| Crystal | Symmetry | Case | Method | Mean atomic volume [Å³ per atom] | lab value |
|---|---|---|---|---|---|
| C15 NbCr2 | Fd-3m | -2.4% uniaxial deformation along [110] | HSE06 | 13.4 | unstrained NbCr2 (Fd-3m): volume 14.13 Å³/atom (diffraction) |